{"compound": "trigonal HfSeS", "space_group": "P3m1, No. 156", "method": "PBE+D3(BJ)", "a [Å]": 3.665, "c-axis length [Å]": 11.96, "mass density [g/cc]": 6.911, "nearest-neighbor distance averaged over all atoms [Å]": 2.584, "mean layer spacing [Å]": 5.980}
{"compound": "zinc-blende BP", "space_group": "F-43m", "method": "DFT-PBEsol", "a [Å]": 4.523, "mass density [g/cc]": 3.000, "nearest-neighbor distance averaged over all atoms [Å]": 1.958, "shortest interatomic distance [Å]": 1.958, "measured": "a = 4.538 Å (sphalerite, 298 K, low-temperature form), density = 2.91 g/cm³ (zincblende)"}
{"compound": "monoclinic W2S3Se", "space_group": "Cm, No. 8", "method": "PBE+D3(BJ)", "a [Å]": 12.40, "unit cell dimension b [Å]": 3.188, "c-axis length [Å]": 5.517, "mass density [g/cc]": 8.352, "nearest-neighbor distance averaged over all atoms [Å]": 2.426, "conventional unit-cell parameter β [°]": 98.38}
{"compound": "tetragonal Ru2CeSi2", "space_group": "I4/mmm, No. 139", "method": "DFT-PBEsol", "a [Å]": 4.157, "c-axis length [Å]": 9.609, "mass density [g/cc]": 7.970, "nearest-neighbor distance averaged over all atoms [Å]": 2.534, "shortest interatomic distance [Å]": 2.373, "measured": "a = 4.19, c = 9.78 Å"}
{"compound": "GeGaSbTe4", "system": "aluminum substituting for germanium (Al_Ge) in a sheet, substituted fraction x = 1/4", "method": "DFT-PBEsol", "a [Å]": 4.095, "thickness d from the bottommost to the topmost atom [Å]": 10.52, "mean distance between the dopant and its 3 nearest neighbours [Å]": 2.722, "relative change in area per atom [%]": 0.308}
{"compound": "orthorhombic NiPtGeSi", "space_group": "Pmc2_1, No. 26", "method": "DFT-PBEsol", "a [Å]": 3.516, "unit cell dimension b [Å]": 5.894, "c-axis length [Å]": 5.414, "mass density [g/cc]": 10.49, "nearest-neighbor distance averaged over all atoms [Å]": 2.342, "shortest interatomic distance [Å]": 2.331}
{"compound": "Cd4SeTe3", "space_group": "P3m1", "system": "Bi substituting for Te (site 1 of 3), 1 in 12", "method": "DFT-PBE", "a [Å]": 4.601, "c-axis length [Å]": 15.22, "mean distance between the dopant and its 4 nearest neighbours [Å]": 2.886, "change in average atomic volume [%]": 0.381}
{"compound": "trigonal BiSb5Te6", "space_group": "P3m1, No. 156", "system": "lead substituting for antimony (Pb_Sb) (site 3 of 5), substituted fraction x = 1/15", "method": "PBE+D3(BJ)", "a [Å]": 4.314, "c-axis length [Å]": 23.48, "mean distance between the dopant and its 6 nearest neighbours [Å]": 3.175, "change in average atomic volume [%]": 0.408}
{"compound": "rhombohedral WSTe", "space_group": "R3m, No. 160", "method": "PBE+D3(BJ)", "a [Å]": 3.327, "c-axis length [Å]": 19.31, "mass density [g/cc]": 9.244, "nearest-neighbor distance averaged over all atoms [Å]": 2.523, "mean W–neighbor distance (6 nearest neighbors) [Å]": 2.571}
{"compound": "rhombohedral ZnMgGe2O6", "space_group": "R3, No. 146", "system": "gallium substituting for germanium (Ga_Ge) (site 1 of 2), substituted fraction x = 1/8", "method": "DFT-PBEsol", "a [Å]": 4.984, "c-axis length [Å]": 13.79, "mean distance between the dopant and its 6 nearest neighbours [Å]": 1.982, "change in average atomic volume [%]": 0.264}
{"compound": "orthorhombic Ni3Pd3FeMn", "space_group": "Pmmm, No. 47", "system": "lithium substituting for palladium (Li_Pd) (next to 4 Mn, 4 Ni and 4 Pd), 8.33% Li doping", "method": "DFT-r2SCAN", "a [Å]": 3.705, "unit cell dimension b [Å]": 3.721, "c-axis length [Å]": 7.441, "mean distance between the dopant and its 12 nearest neighbours [Å]": 2.679, "change in average atomic volume [%]": -0.532}
{"compound": "rhombohedral Nb2CN", "space_group": "R-3m, No. 166", "system": "bismuth substituting for niobium (Bi_Nb), substituted fraction x = 1/14", "method": "DFT (LDA)", "a [Å]": 3.145, "c-axis length [Å]": 15.42, "mean distance between the dopant and its 6 nearest neighbours [Å]": 2.342, "change in average atomic volume [%]": 3.284}
{"compound": "trigonal Ga2ScN3", "space_group": "P3m1, No. 156", "method": "DFT (LDA)", "a [Å]": 3.240, "c-axis length [Å]": 15.76}
{"compound": "monoclinic Sn2Si4C5Ge", "space_group": "Cm, No. 8", "system": "boron substituting for silicon (B_Si) (site 1 of 4), substituted fraction x = 1/12", "method": "DFT-r2SCAN", "a [Å]": 12.62, "unit cell dimension b [Å]": 3.269, "c-axis length [Å]": 8.066, "mean distance between the dopant and its 3 nearest neighbours [Å]": 1.752, "change in average atomic volume [%]": -2.254}
{"compound": "hexagonal ZnCu3", "space_group": "P-6m2, No. 187", "method": "DFT-PBE", "a [Å]": 2.622, "c-axis length [Å]": 8.463}
{"compound": "Ta2O5", "space_group": "Cmmm", "method": "DFT (LDA)", "a [Å]": 3.822, "unit cell dimension b [Å]": 12.95, "c-axis length [Å]": 3.848, "mass density [g/cc]": 7.706, "nearest-neighbor distance averaged over all atoms [Å]": 1.927, "shortest interatomic distance [Å]": 1.895, "measured": "Ta2O5 (phase not stated): density = 8.2 g/cm³ (printed as specific gravity)"}
{"compound": "gallium(II) telluride", "system": "free-standing 2D crystal, biaxial strain ε∥ = +2.4%", "method": "DFT-PBE", "a [Å]": 4.227, "thickness d from the bottommost to the topmost atom [Å]": 4.937}
{"compound": "rhombohedral Sn3Zr3N8", "space_group": "R-3m, No. 166", "system": "carbon substituting for nitrogen (C_N) (next to 3 Sn and 1 Zr), substituted fraction x = 1/16", "method": "DFT-PBE", "a [Å]": 6.466, "c-axis length [Å]": 16.11, "mean distance between the dopant and its 4 nearest neighbours [Å]": 2.232, "change in average atomic volume [%]": 0.916}
{"compound": "tetragonal Ga4Ti2Y", "space_group": "I4/mmm, No. 139", "method": "DFT (LDA)", "a [Å]": 6.619, "c-axis length [Å]": 5.328, "measured": "a = 6.712, c = 5.484 Å (diffraction)"}
{"compound": "tetragonal NiCoZrSi2", "space_group": "I-4m2, No. 119", "method": "DFT-PBEsol", "a [Å]": 3.707, "c-axis length [Å]": 9.674, "mass density [g/cc]": 6.619, "nearest-neighbor distance averaged over all atoms [Å]": 2.365, "shortest interatomic distance [Å]": 2.239}
{"compound": "monoclinic CsGeBr2Cl", "space_group": "Cm, No. 8", "method": "DFT-r2SCAN", "a [Å]": 8.081, "unit cell dimension b [Å]": 7.916, "c-axis length [Å]": 5.480, "mass density [g/cc]": 3.798, "nearest-neighbor distance averaged over all atoms [Å]": 2.744, "conventional unit-cell parameter β [°]": 91.19}
{"compound": "double perovskite caesium silver indium bromide", "space_group": "Fm-3m, No. 225", "system": "selenium substituting for bromine (Se_Br), 8.33% Se doping", "method": "DFT-PBEsol", "a [Å]": 10.91, "mean distance between the dopant and its 2 nearest neighbours [Å]": 2.613, "change in average atomic volume [%]": -0.194}
{"compound": "rhombohedral GaIn3O6", "space_group": "R3, No. 146", "system": "nitrogen substituting for oxygen (N_O) (site 2 of 2), substituted fraction x = 1/24", "method": "DFT-PBE", "a [Å]": 5.456, "c-axis length [Å]": 14.46, "mean distance between the dopant and its 4 nearest neighbours [Å]": 2.194, "change in average atomic volume [%]": 0.522}
{"compound": "SnSi5C6", "space_group": "P3m1", "method": "DFT (LDA)", "a [Å]": 3.139, "c-axis length [Å]": 15.49}